Computed values

According to MS-PBEl, SnOsVLi (F-43m, #216) has a cell volume per atom of 14.7 Å³/atom. According to LC-ωPBE, bismuth telluride (R-3c, #167) has a calculated direct band gap of 4.905 eV. Measurements on Bi2Te3 (R-3m) find a smallest direct gap of 0.18 eV. At the GGA-PBEsol level, T′-lanthanum cuprate (I4/mmm, #139) ((110) plane strained biaxially by +3%, remaining dimensions unchanged) shows a calculated VBM–CBM gap of 0.00 eV. According to PET-MAD-S 1.6 (machine-learned potential), AuAg3Se2 (R32, #155) (uniaxial strain ε = +1% along [11-20]) has a cell volume per atom of 22.5 Å³/atom. Experiment gives unstrained AuAg3Se2 (I4132) a volume of 20.62 Å³/atom (diffraction).